When NbRuCoPt (space group Pmmm) (+3% biaxial strain in the (001) plane) is calculated with r²SCAN, the distance from niobium to the furthest atom in its first coordination sphere is 2.737 Å and the out-of-plane strain normal to (001) is -2.470 %.
We ran MACE-MPA-0 (machine-learned potential) on Cd2Nb2O7 (space group C2/m, no. 12) (remark: without LO-TO splitting) and found that its ω_max(Γ) is 737 cm^-1.
When Nb12WO33 (space group C2, no. 5) is calculated with r²SCAN, the calculated E_g (direct) is 2.647 eV.
We ran PET-OMat-S+D3(BJ) (machine-learned potential) on La2SnBr2 (space group R-3m, no. 166) and found that its G_H is 11.72 GPa, its aggregate Young's modulus Y (VRH) is 29.87 GPa, its elastic stiffness constant C11 is 49.24 GPa, its elastic stiffness constant C12 is 14.10 GPa, its elastic stiffness constant C13 is 14.34 GPa and its elastic stiffness constant C33 is 24.77 GPa.
When Ru5Pt2Si2Ge2 (space group P3m1, no. 156) (P = 10 GPa) is calculated with r²SCAN, the atomic volume is 14 Å^3/atom.
We ran WC on Al4As3Sb (space group P-4m2) and found that its calculated band gap is 0.9 eV.
We ran r²SCAN on Cd4Mn6TeS3Se6 (space group Pm, no. 6) (FM) and found that its ΔE_f is -0.8 eV atom⁻¹.
When ordered In0.25Al0.75P (space group I4/mmm, no. 139) is calculated with PBEsol, the theoretical density is 3.865 g/cm^3, the nearest-neighbor distance averaged over all atoms is 2.530 Å, the cell parameter a is 5.157 Å, the c-axis lattice parameter is 10.33 Å and the avg. NN distance at the P site (6 neighbors) is 2.581 Å.
When IrCu4Ag (space group P3m1, no. 156) (+3% uniaxial deformation along [11-20]) is calculated with r²SCAN, the mean transverse strain ε_trans is -1.118 %.
We ran HSE06 on NaBrF2 (space group R-3m) and found that its cell parameter a is 3.788 Å, its c-axis lattice parameter is 17.86 Å, its theoretical density is 3.163 g/cm^3, its nearest-neighbor distance averaged over all atoms is 2.082 Å, its shortest Na–X distance (X in the first shell) is 2.405 Å and its distance from sodium to the furthest atom in its first coordination sphere is 2.405 Å.
When ReSnTeS2Se (space group Cm, no. 8) (ε_biax = +3% in the (010) plane) is calculated with PBEsol, the calculated band gap is 0.0 eV.
When C26H12Br4FeO2S12 (space group C2/c, no. 15) (ε_biax = -2% in the (001) plane) is calculated with HSE06+D3(BJ), the net magnetic moment μ is 0.1 μ_B/atom.
When AgSbS16F6 (space group C2/c) is calculated with rVV10, the atomic volume is 22 Å^3/atom. When it is measured, the volume is 21.92 Å³/atom (diffraction).
When Co2Ag2Ir3 (space group Cm, no. 8) (ε_biax = -0.8% in the (001) plane) is calculated with PBEsol+DMFT, the maximum PM-phase persistent d-shell moment is 0.953 μB, the max. d-shell μ_inst is 1.671 μB and the quasiparticle mass enhancement is 1.781.
When La2NiZrO6 (space group R-3, no. 148) (cell parameters taken from La2NiTiO6) is calculated with HSE06, the highest spin magnetic moment among all atomic sites is 1.718 μB.
When ZnAc2O4 (space group I4/mmm, no. 139) (+1% biaxial (001) strain at constant perpendicular cell length) is calculated with r²SCAN, the orientationally averaged effective hole mass (harmonic average) is 0.712 m₀, the strain energy is 2.781 meV atom⁻¹ and the mean in-plane stress (negative in compression) is 3.143 GPa.